We ran DFT-LDA on RbMgAs$_3$O$_6$ (R3) and found that its calculated lowest direct bandgap is 3.593 eV.

As measured, Mg0.5Zn0.5O (alloy, P63mc) has a band gap of 4.5 eV (film). We ran TPSSh on ordered Mg$_{0.5}$Zn$_{0.5}$O (I4$_1$/amd) (at 5 GPa) and found that its calculated lowest direct bandgap is 4.357 eV.

We ran hybrid DFT (HSE06) on PbAs2O6 (P-31m) (on the lattice of CdAs2O6) and found that its calculated lowest direct bandgap is 3.594 eV.

We ran DD-r2SCANH on Ga2TeS (P63mc) (at 2 GPa) and found that its calculated lowest direct bandgap is 1.641 eV.

We ran TPSS on Al$_3$AsSb$_2$ (I-4m2) ((001)-plane biaxial strain: -3.6%, cell clamped out of plane) and found that its calculated lowest direct bandgap is 1.064 eV.

We ran hybrid DFT (HSE06) on YTlSSe (P-6m2) (-2.4% uniaxial strain parallel to [0001]) and found that its calculated lowest direct bandgap is 2.920 eV, its strain energy is 3.339 meV atom⁻¹ and its uniaxial stress (tension positive) is -1.593 GPa.

We ran B3LYP+SOC on Cu$_3$Al$_3$SeS$_5$ (P31m) and found that its calculated lowest direct bandgap is 0.857 eV.

When MgBeGe2As4 (I-4) is calculated with hybrid DFT (HSE06), the calculated lowest direct bandgap is 1.524 eV and the m$_h$* (harmonic average over directions) is 0.204 m0.

Experimentally, ZnTe (P63mc) has a band gap of 2.3 eV (nanostructure, micro-photoluminescence of single nanowires at room temperature). When wurtzite ZnTe (P63mc) (+1.8% shear strain between [1-100] and [11-20]) is calculated with DD-r2SCANH, the calculated lowest direct bandgap is 2.422 eV.

We ran hybrid DFT (HSE06) on ordered Ga$_{0.5}$Al$_{0.5}$N (P4/nmm) (at 10 GPa) and found that its calculated lowest direct bandgap is 4.001 eV.

We ran hybrid DFT (HSE06) on CsRb$_2$TlCl$_4$ (P2/m) and found that its calculated lowest direct bandgap is 5.228 eV, its G$_{VRH}$ is 7.31 GPa, its isotropic Young's modulus in the Voigt–Reuss–Hill (VRH) scheme is 18.92 GPa, its Voigt-Reuss-Hill Poisson ratio ν$_{VRH}$ is 0.293, its v$_L$ (polycrystal) is 2.651 km s⁻¹ and its speed of sound (shear waves, polycrystal) is 1.434 km s⁻¹.

When SrLaAgSeTe$_2$ (Cmcm) is calculated with HISS+SOC, the calculated lowest direct bandgap is 2.080 eV and the m$_h$* (harmonic average over directions) is 0.410 m0.

When RbYIn$_2$Br$_6$ (R3) (fixed RbYIn$_2$Cl$_6$ cell) is calculated with hybrid DFT (HSE06), the calculated lowest direct bandgap is 3.409 eV.

We ran HSE06+D3(BJ) on InAlO$_3$ (C2/m) and found that its calculated lowest direct bandgap is 3.818 eV, its m$_h$* (harmonic average over directions) is 2.340 m0, its G$_{VRH}$ is 53.66 GPa, its isotropic Young's modulus in the Voigt–Reuss–Hill (VRH) scheme is 144.2 GPa and its Voigt-Reuss-Hill Poisson ratio ν$_{VRH}$ is 0.344.

When CaMgO$_2$ (P4/nmm) is calculated with hybrid DFT (HSE06), the calculated lowest direct bandgap is 4.603 eV.

When RbTlSe (R3m) (on the lattice of RbTlS) is calculated with hybrid DFT (HSE06), the calculated lowest direct bandgap is 2.059 eV.

When LaHS$_2$ (P2$_1$/m) (-1% uniaxial strain parallel to [100]) is calculated with hybrid DFT (HSE06), the calculated lowest direct bandgap is 3.446 eV, the strain energy is 0.434 meV atom⁻¹ and the uniaxial stress (tension positive) is -0.619 GPa.

We ran hybrid DFT (HSE06) on Mg$_2$CdZn$_2$Te$_5$ (R3m) and found that its calculated lowest direct bandgap is 2.091 eV.

When Cu$_4$SnP$_{10}$ (R3m) is calculated with DFT (PBEsol) (remark: doubtful: the gap is so narrow that the bands may be crossed or inverted), the calculated lowest direct bandgap is 0.722 eV.

We ran DD-RSH-CAM on K$_2$CdSiSe$_4$ (I-42m) (fixed K$_2$CdSiTe$_4$ cell) and found that its calculated lowest direct bandgap is 3.533 eV.

When In$_2$GaTeSe$_2$ (P3m1) (-0.8% uniaxial strain parallel to [11-20]) is calculated with DFT-LDA (remark: doubtful: the gap is so narrow that the bands may be crossed or inverted), the calculated lowest direct bandgap is 0.073 eV.

We ran DFT (r2SCAN) on ScAl2N3 (P3m1) (at 4 GPa) and found that its calculated lowest direct bandgap is 3.504 eV.

When ordered Mg$_{0.5}$Hg$_{0.5}$S (P-4m2) (under uniaxial strain of -3% in the [100] direction, other dimensions fixed) is calculated with revM06, the calculated lowest direct bandgap is 3.600 eV, the strain energy is 6.740 meV atom⁻¹ and the uniaxial stress (tension positive) is -2.813 GPa.

We ran AM05 on ordered Cd$_{0.75}$Zn$_{0.25}$S (P-43m) (at 3 GPa) and found that its calculated lowest direct bandgap is 1.348 eV.